Sc6C (P-31m) / PBEsol / elastic constant C33: 118.4 GPa / elastic constant C44: 20.50 GPa / Poisson's ratio (Hill average): 0.304 / longitudinal speed of sound in a polycrystal: 5.559 km/s / transverse speed of sound in a polycrystal: 2.950 km/s / elastic Debye temperature: 353.9 K
Ni3CuO (Pm-3m) / PBEsol / volume: 10.3 Å³ per atom
stannite Cu2CdGeSe4 (I-42m) / HSE06 / calculated smallest direct gap: 0.873 eV [measured: band gap = 1.29 eV (300 K)]
Sn2BO3Br (P321), cell parameters taken from Pb2BO3Br / MACE-MPA-0 (machine-learned potential) / elastic constant C44: 6.86 GPa / Poisson's ratio (Hill average): 0.283 / longitudinal speed of sound in a polycrystal: 2.786 km/s / transverse speed of sound in a polycrystal: 1.533 km/s / elastic Debye temperature: 184.1 K
MgPd5Sn (P4/mmm) / PBEsol / energy of formation: -0.46 eV per atom
VPO5 (P42/mbc), -1% [001] uniaxial strain / r²SCAN / mean transverse strain: 0.448 %
elpasolite Cs2KInF6 (Fm-3m) / PET-OMat-S (machine-learned potential) / volume: 21.0 Å³ per atom
MoVPt2Te8 (P2) / HSE06 (remark: doubtful) / largest spin moment on one atom: 1.942 μB
CoCu4Al2 (I4mm) / optB86b-vdW (remark: doubtful: it includes the strain energy of another functional's geometry) / energy of formation: 0.05 eV per atom
Ba3SnO4 (Amm2) / WC / energy of formation: -2.29 eV per atom
Pu2O2S (P-3m1), +0.8% [0001] uniaxial strain / HSE12s / largest spin moment on one atom: 4.436 μB / energy relative to the unstrained cell: 0.524 meV/atom / uniaxial stress, positive in tension: 1.115 GPa
ramsdellite TiO2 / GFN1-xTB (tight binding) (remark: doubtful) / mean electron mass: 3.49 electron masses [measured: TiO2 (anatase, I41/amd): electron mass = 1 m_e (single crystal)]
Ni2AuIn (P4/mmm) / PBEsol / lowest optical phonon at the zone centre (negative if imaginary): 101.5 cm⁻¹
Ag2HgSnSTe3 (Cm) / r²SCAN / lattice constant a: 8.822 Å / lattice constant b: 9.002 Å / lattice constant c: 7.677 Å / density: 6.290 g/cm³ / mean distance to the nearest neighbour: 2.630 Å / β of the conventional cell: 124.6 °
FeRhPdMn (I-4m2) / r²SCAN (remark: doubtful: it relaxed to a cell whose proportions differ from the given one's by over 8%) / volume: 14.0 Å³ per atom
Pb2HgSSe2 (Cmc21) / HSE06 / calculated band gap: 0.80 eV
Sc3InAlN5 (R3m), -0.75% equibiaxial strain in (10-10) / r²SCAN / hole mass (harmonic mean over directions): 0.651 m_e / energy relative to the unstrained cell: 1.957 meV/atom / mean in-plane stress, positive in tension: -3.509 GPa
hexagonal Co3N, -0.5% equibiaxial strain in (11-20) / PBEsol / lattice constant a: 4.454 Å / lattice constant c: 4.252 Å / density: 8.630 g/cm³ / mean distance to the nearest neighbour: 1.843 Å / shortest distance from Co to its first shell of neighbours: 1.842 Å / longest distance from Co to its first shell of neighbours: 1.848 Å [measured: unstrained Co3N (hexagonal close-packed): density = 7.92 g/cm³]
Hf4InGa (C2/m) / r²SCAN / energy of formation: -0.28 eV per atom
SrZrP2O8 (P-3m1) / r²SCAN / mean electron mass: 0.83 electron masses
AuSbAs (P213), under 4 GPa / PET-OMat-S (machine-learned potential) / volume: 22.3 Å³ per atom
CrPt2In (P4/mmm), +2.4% equibiaxial strain in (001) / MN15-L / net moment: 0.00 μB per atom
Sc4SeTe5 (Imm2) / PBEsol / volume: 26.5 Å³ per atom
AuAg2 (Immm) / MS-PBEl / calculated band gap: 0.00 eV